Calculated properties

crystal; symmetry; method; atomic volume [A^3/atom]; expt.
chalcopyrite copper indium diselenide; -; RPBE; 26.4; volume 24.26 Å³/atom (diffraction)
Nb2CAs MAX phase; P63/mmc; AM05; 14.0; -
mcconnellite (cuprous chromite); -; PBE+U; 11.4; volume 10.91 Å³/atom (diffraction)
NaBa2Cu3S5; C2/m; rev-vdW-DF2; 21.1; volume 21.12 Å³/atom (150 K, diffraction)
NdN; Fm-3m; vdW-DF-cx; 16.8; volume 16.58 Å³/atom (diffraction)
cubic zinc telluride; -; HSE06+D3; 27.6; volume 28.22 Å³/atom (diffraction)
Co3S4; Fd-3m; OFR2; 14.5; volume 14.84 Å³/atom (diffraction)
TiRh3; Pm-3m; BEEF-vdW; 14.4; volume 13.96 Å³/atom (diffraction)
AlB2-type chromium diboride; P6/mmm, No. 191; r2SCAN0; 8.0; volume 7.82 Å³/atom (diffraction)
perovskite rubidium cobalt fluoride; -; vdW-DF3-opt2; 13.9; -
chalcopyrite cadmium germanium phosphide; I-42d, No. 122; LAK; 23.5; volume 22.15 Å³/atom (diffraction)
fcc elemental silver; -; rVV10; 18.1; volume 16.87 Å³/atom (diffraction)
caesium carbonate; P21/c, No. 14; r2SCAN+D3; 20.7; volume 21.21 Å³/atom (diffraction)
spinel germanium(IV) nitride; -; LAK; 10.2; -
SiB6; Pm-3m; HSE06; 9.9; volume 10.06 Å³/atom (diffraction)
Pt2Al3; P-3m1, No. 164; PBE+D3; 15.8; -
YGa2; P6/mmm, No. 191; GGA-PBEsol; 20.2; volume 21.10 Å³/atom (diffraction)
Fe2P; P-62m; AM05; 10.5; volume 11.42 Å³/atom (85 K, diffraction)
CuHg(SeO3)2; P21/c; vdW-DF2; 16.3; volume 14.51 Å³/atom (293 K, diffraction)
CsSCN; Pnma; LAK; 26.1; volume 26.31 Å³/atom (diffraction)
skutterudite LaRu4P12; -; BEEF-vdW; 15.8; -
double perovskite cesium sodium bismuth chloride; -; rev-vdW-DF2; 31.8; volume 31.87 Å³/atom (298 K, diffraction)
rock-salt rubidium hydride; -; r²SCAN; 27.1; volume 27.50 Å³/atom (diffraction)
higher manganese silicide Mn15Si26; -; vdW-DF-cx; 11.8; volume 12.18 Å³/atom (diffraction)
molybdenum borocarbide; Cmcm, No. 63; rev-vdW-DF2; 10.3; -
mercury indium sulfide; Fd-3m, No. 227; r²SCAN; 23.4; volume 22.57 Å³/atom (diffraction)
FeOCl; Pmmn; LAK; 16.7; volume 16.47 Å³/atom (diffraction)
magnetite (ferroferric oxide); -; PBE+U; 11.1; volume 10.53 Å³/atom (10 K, diffraction)
half-Heusler HfPdSn; F-43m; HSE06; 21.0; volume 20.83 Å³/atom (diffraction)
CdI2-type titanium ditelluride; -; r2SCAN-L; 28.9; volume 26.76 Å³/atom (diffraction)
trinickel disulfide; R32, No. 155; r²SCAN; 13.2; volume 13.60 Å³/atom (diffraction)
spodumene (LiAlSi2O6); -; AM05; 9.9; volume 9.74 Å³/atom (diffraction)